Calculated properties

L10 CuAu, pressurized to 3 GPa; EAM (force field) (remark: doubtful: it relaxed to a cell whose proportions differ from the given one's by over 8%); atomic volume: 13.9 Å³/atom [lab value: CuAu (P4/mmm) at ambient pressure: volume = 14.39 Å³/atom (diffraction)]
AlB2P2As (I-4m2); HSE06@PBE; theoretical band gap: 1.27 eV
AlTi2C MAX phase, under biaxial strain of -2% in the (0001) plane; PBEsol; atomic volume: 13.2 Å³/atom
zinc-blende ZnSe (F-43m), at 1 GPa; HSE06@PBE; theoretical direct gap E_g,dir: 2.443 eV [lab value: ZnSe (F-43m) at ambient pressure: band gap = 2.6 eV (0 K)]
SrGaSnH (P3m1), +3% uniaxial strain along [0001]; PBEsol; theoretical band gap: 0.37 eV
Mo (Im-3m); PBEsol; density of states N(E) averaged over approximately E_F ± 0.4 eV: 0.647 states/eV per atom; direction-averaged ω_p: 8.844 eV; direction-averaged ρλ: 5.858 10⁻¹⁶ Ω m² [lab value: plasma energy = 7.46 eV (Drude fit by eye to infrared optical constants); Mo (Im-3m): product of resistivity and mean free path = 6.2 10⁻¹⁶ Ω m² (film, 295 K, by Fuchs' model, Fuchs-Sondheimer fit of resistivity against thickness)]
PtAl3 (No. 223); LDA; atomic volume: 14.7 Å³/atom
CuAu-ordered In0.5Ga0.5P (No. 115), under biaxial strain of -1.5% in the (001) plane; GFN1-xTB (tight binding); E(ε) − E(0): 3.318 meV atom⁻¹; ⟨σ_∥⟩ (tension positive): -1.501 GPa
AgNa3Br4 (No. 221); AM05 (remark: doubtful); hole conductivity effective mass (directional harmonic mean): 0.572 mₑ
YScCu2 (Fm-3m); r²SCAN (remark: doubtful: it includes the strain energy of another functional's geometry); ΔE_mix vs. Pm-3m YCu and Pm-3m ScCu: 22.64 meV atom⁻¹
YTlS2 (No. 166), with the lattice vectors of KYS2; PBEsol (remark: without LO-TO splitting); highest Γ-point phonon frequency: 264 1/cm
zinc-blende AlP (No. 216), under biaxial strain of +3% in the (001) plane; PBEsol; hole conductivity effective mass (directional harmonic mean): 0.326 mₑ; E(ε) − E(0): 13.56 meV atom⁻¹; ⟨σ_∥⟩ (tension positive): 3.440 GPa
Cu3ScGa2O6 (C2/m); PBEsol; v_t (polycrystal): 3.058 km/s; θ_D from the mean sound velocity: 453.5 K
L12 Rh3Hf; PBEsol; crystallographic density D_x: 13.70 g/cm³; average distance from each atom to its closest neighbor: 2.754 Å; a: 3.895 Å; average nearest-neighbor distance at the 12-coordinate Rh site: 2.754 Å [lab value: a = 3.912 Å (Cu3Au type)]
TiW7 (No. 115); PBE; atomic volume: 16.4 Å³/atom
fluorite-type SrCl2 (Fm-3m), +0.5% biaxial strain in the (110) plane; PET-MAD-S 1.6 (machine-learned potential); atomic volume: 28.6 Å³/atom [lab value: unstrained SrCl2 (Fm-3m): volume = 28.30 Å³/atom (diffraction)]